Calculated properties

crystal & symmetry & case & observed & functional & result \\
\hline
monoclinic MoHgO4 & C2/c, monoclinic & - & - & an optimally tuned hybrid (PBE-based, with a spin-orbit correction) & computed excess of the least direct gap over the band gap, by the optimally tuned hybrid 0.27 eV \\
tetragonal FeCoK2O4 & I-4, tetragonal & - & - & r2SCAN & formation energy -1.63 eV/atom \\
Rb3NiO2(O2)2 & P-1 & - & - & r²SCAN+U & formation energy -1.08 eV/atom \\
monoclinic TiLi2O3 & C2/m, monoclinic & no spin & TiLi2O3 (β, C2/c): density = 3.413 g/cm³ (ceramic, biphasic sample, nominal 20 mol% TiLi2O3 in Li4SiO4, XRD Rietveld refinement) & r²SCAN+U & density 3.44 g/cm³ \\
monoclinic VCr4FeS8 & P2/m, monoclinic & - & - & HSE06 & computed least direct gap 1.71 eV; density 3.95 g/cm³ \\
tetragonal Lu2Sr3O5Br2 & I4/mmm, tetragonal & - & - & HSE06 & computed least direct gap 4.83 eV; density 6.10 g/cm³; energy above competing phases 63 meV/atom \\
CePt2Sn2 & P4/nmm & - & volume = 21.79 Å³/atom (diffraction) & PBE & volume 22.9 Å³/atom \\
tetragonal InAgF4 & I-4m2, tetragonal & - & - & PBE & net magnetic moment 0.00 μB/atom \\
orthorhombic Al2CoLu & Cmcm, orthorhombic & - & - & PBE & formation energy -0.54 eV/atom \\
kagome FeSn & P6/mmm & - & - & r2SCAN & density 7.89 g/cm³; energy above competing phases 69 meV/atom; cohesive energy 3.89 eV/atom; states at Fermi level 0.45 per eV per atom \\
rhombohedral TaCd2LuO6 & R3, rhombohedral & - & - & r²SCANh & volume 13.1 Å³/atom \\
cubic AlRe3 & Pm-3n, cubic & - & - & PBE & volume 14.8 Å³/atom \\
krettnichite (PbMn2V2O10H2) & - & - & - & r²SCAN+rVV10 & computed least direct gap 1.16 eV \\
rhombohedral La2GeI2 & R-3m, rhombohedral & - & - & r2SCAN & electronic permittivity by r2SCAN 9.69 \\
monoclinic CaF2·4H2O & C2, monoclinic & - & - & r²SCAN+D3 & formation energy -1.66 eV/atom \\
orthorhombic Hf3CeN5 & Cmcm, orthorhombic & - & - & PBE & bulk modulus 204 GPa \\
monoclinic Fe2La2S5 & P2_1, monoclinic & - & - & PBE & net magnetic moment 0.00 μB/atom \\
trigonal Pd2MnF6 & P-31m, trigonal & - & - & r²SCAN+U & computed least direct gap 1.42 eV \\
cubic AuCa2Sb & Fm-3m, cubic & - & - & PBE & net magnetic moment 0.00 μB/atom \\
monoclinic CuBF5 & P2_1, monoclinic & - & - & r2SCAN & computed least direct gap 2.12 eV \\
orthorhombic PbNa2I4 & Cmmm, orthorhombic & - & - & r2SCAN & electronic permittivity by r2SCAN 4.15 \\
cubic SnHfF6 & Fm-3m, cubic & - & - & r2SCAN & net magnetic moment 0.00 μB/atom \\
rhombohedral NbCuBr6 & R-3, rhombohedral & - & - & r²SCAN+D4 & computed least direct gap 0.67 eV \\
rhombohedral Cd4KP3 & R-3m, rhombohedral & - & - & r2SCAN & computed least direct gap 0.34 eV \\